Computed values

Calculations on MnGa2O4 (space group Fd-3m) with r2SCAN meta-GGA yield a maximum spin magnetic moment on a single atom of 4.445 Bohr magnetons. In experiments on it, the ordered moment is 3.6 μB (spinel, for Mn, Mn2+ on tetrahedral A sites, neutron diffraction).
With r2SCAN meta-GGA, we obtain for CsFeTa2O7 (space group Pmc21) a maximum spin magnetic moment on a single atom of 4.060 Bohr magnetons.
With revPBE, we obtain for titanium difluoride (TiF$_2$) (space group No. 225) a maximum spin magnetic moment on a single atom of 1.513 Bohr magnetons.
Calculations on CuCrGeO$_4$ (space group No. 180) with r2SCAN meta-GGA yield a maximum spin magnetic moment on a single atom of 3.200 Bohr magnetons.
With HSE03, we obtain for Bi$_2$MnGeTe$_5$ (space group No. 156) a maximum spin magnetic moment on a single atom of 4.453 Bohr magnetons.
With PBE+U, we obtain for Li$_2$MnF$_4$ (space group No. 65) (+2% biaxial (001) strain at constant perpendicular cell length) a maximum spin magnetic moment on a single atom of 4.688 Bohr magnetons.
Calculations on EuHfSSe$_2$ (space group No. 62) with PBE+U yield a maximum spin magnetic moment on a single atom of 6.720 Bohr magnetons.
With DFT (PBEsol), we obtain for H12CrAs4Cl2I (space group C2/m) a maximum spin magnetic moment on a single atom of 2.741 Bohr magnetons.
With r2SCAN meta-GGA, we obtain for monoclinic gadolinium oxide (space group No. 12) (-3.6% biaxial (001) strain at constant perpendicular cell length) a maximum spin magnetic moment on a single atom of 6.749 Bohr magnetons.
With PBE+U, we obtain for GdReB4 (space group Pbam) a maximum spin magnetic moment on a single atom of 6.860 Bohr magnetons.
Calculations on MnCoW$_2$O$_8$ (space group No. 3) (-2.25% uniaxial strain parallel to [001]) with DFT (PBEsol) yield a maximum spin magnetic moment on a single atom of 4.090 Bohr magnetons, a strain-induced change in total energy of 3.790 meV/atom and a tension-positive uniaxial stress of -4.779 GPa.
With PBE+U, we obtain for NiZn3Ge2O8 (space group Pmc21) a maximum spin magnetic moment on a single atom of 1.800 Bohr magnetons.
With HSE06 hybrid DFT, we obtain for a sheet of copper(II) fluoride (CuF$_2$) a maximum spin magnetic moment on a single atom of 0.812 Bohr magnetons.
With DFT (PBEsol), we obtain for ScNiBi (space group No. 216) (lattice fixed to that of ScNiSb) a maximum spin magnetic moment on a single atom of 0.000 Bohr magnetons, a Poisson's ratio ν$_H$ in the Hill approximation of 0.276, a longitudinal sound velocity v$_l$ (polycrystalline) of 4.916 km/s, a transverse wave speed c$_T$ in a polycrystalline solid of 2.736 km/s and a Debye temperature from elastic constants of 344.1 K.
Calculations on AgV$_2$Sb$_3$ (space group No. 115) (lattice fixed to that of AgHf$_2$Sb$_3$) with r2SCAN meta-GGA yield a maximum spin magnetic moment on a single atom of 2.346 Bohr magnetons.
With r2SCAN meta-GGA, we obtain for Rb$_4$MgFe$_3$F$_{12}$ (space group No. 21) a maximum spin magnetic moment on a single atom of 3.730 Bohr magnetons.
With r2SCAN+rVV10, we obtain for Mn$_2$P$_2$S$_3$Se$_3$ (space group No. 146) ((0001) biaxial strain, ε = -0.5%) a maximum spin magnetic moment on a single atom of 4.369 Bohr magnetons, a strain-induced change in total energy of 0.459 meV/atom and a mean in-plane stress σ$_∥$ (positive = tensile) of -0.666 GPa. Measurements on unstrained MnPS1.5Se1.5 (alloy, layered rhombohedral, MnPSe3 type, R-3) find an ordered moment of 4.37 μB (for Mn, 15 K, neutron magnetic PDF).
With DFT (PBE), we obtain for KNaNiF$_4$ (space group No. 42) (under 7.5 GPa pressure) a maximum spin magnetic moment on a single atom of 1.549 Bohr magnetons.
With r2SCAN meta-GGA, we obtain for ScMnO$_3$ (space group No. 185) a maximum spin magnetic moment on a single atom of 3.650 Bohr magnetons. As measured, it has an ordered moment of 4 μB (hexagonal, for Mn, 4.2 K, approximate).
With PBE+U, we obtain for AgCo$_2$AsO$_4$ (space group No. 31) a maximum spin magnetic moment on a single atom of 2.630 Bohr magnetons.
Calculations on a sheet of IrRuCl$_6$ with HSE06 hybrid DFT yield a maximum spin magnetic moment on a single atom of 0.886 Bohr magnetons.
Calculations on silver chromium disulfide (AgCrS$_2$) (space group No. 160) with PBEsol+U yield a maximum spin magnetic moment on a single atom of 2.975 Bohr magnetons. In experiments on it, the ordered moment is 2.66 μB (for Cr, at 1.5 K, by neutron diffraction, on a powder).
Calculations on Ba$_2$CoVO$_6$ (space group No. 164) with r2SCAN meta-GGA yield a maximum spin magnetic moment on a single atom of 0.000 Bohr magnetons.
With PBE+U, we obtain for FeVAlO$_4$ (space group No. 74) a maximum spin magnetic moment on a single atom of 3.710 Bohr magnetons.